r²SCAN gives Zr2Ti2Ag (Cmmm) a density of states within about 0.2 eV of the Fermi level of 1.077 states/eV per atom, a shear modulus (Hill average) of 41.55 GPa, a Young's modulus (Hill average) of 109.8 GPa, a Poisson's ratio (Hill average) of 0.321, a longitudinal speed of sound in a polycrystal of 4.905 km/s and a transverse speed of sound in a polycrystal of 2.519 km/s. PBEsol predicts that LiBC (P6₃/mmc, #194) has a lowest optical phonon at the zone centre (negative if imaginary) of 178.6 cm⁻¹, a mean electronic relative permittivity of 12.09 and a long-wavelength refractive index (mean over directions) of 3.477. PBEsol+D3(BJ) predicts that Li₂MgI₄ (Cmmm, #65) has a mean electron mass of 0.46 electron masses. rSCAN gives YAgSn (P6₃mc, #186) a density of states within about 0.2 eV of the Fermi level of 0.145 states/eV per atom. r2SCAN+D3(BJ) predicts that SiS₂ (P4₂/nmc, #137) (using the GeS₂ cell parameters) (remark: doubtful: a control may not isolate what it is meant to, or may not be quite as described) has a bulk modulus of 26 GPa. PET-MAD-S 1.6 (machine-learned potential) gives Ba₂ZnSO₆ (R-3m, #166) a volume of 12 Å³ per atom. PBEsol gives LiScSeTe (R3m, #160) an energy of formation of -1.1 eV per atom. vdW-DF2 predicts that A15 Nb₃Ir has a density of states within about 0.2 eV of the Fermi level of 0.734 states/eV per atom. HISS predicts that ordered AgZnAl₀.₅Ga₀.₅Se₃ (P1, #1) (-4.5% axial strain in the [010] direction) has a computed smallest direct gap of 1.792 eV and a hole mass (harmonic mean over directions) of 0.773 m_e. r²SCAN predicts that RuNi₅ (Amm2, #38) ((010) biaxial strain, ε = +3.6%) (remark: doubtful) has a volume of 12 Å³ per atom. optPBE-vdW gives Ba₂PbMnO₆ (P-3m1, #164) (all spins aligned parallel) a volume of 17 Å³ per atom. PET-OMat-S+D3(BJ) (machine-learned potential) predicts that ZrSnTe4 (Cmc21) (+0.75% uniaxial strain along [010]) has a volume of 30 Å³ per atom. MACE-MPA-0+D3(BJ) (machine-learned potential) predicts that Pb₃O₄ (Pbam, #55) ((001) biaxial strain, ε = -0.5%) has a volume of 17 Å³ per atom. Experimentally, unstrained Pb3O4 (P42/mbc) has a volume of 18.20 Å³/atom (293 K, diffraction). v2-sregTM predicts that ScPd₆Sb (P4/mmm, #123) (ε_biax = +2.4% in the (100) plane, all other strains zero) has a computed band gap of 0.0 eV. r2SCAN+rVV10 predicts that calcite-type FeBO₃ (-1% axial strain in the [0001] direction) has a largest spin moment on one atom of 4.107 μB. Measurements on unstrained FeBO3 (R-3c) find an ordered moment of 4.7 μB (for Fe, at 77 K). EV93 predicts that Dy₂BiO₂ (I4/mmm, #139) has a net moment of 2.0 μB per atom.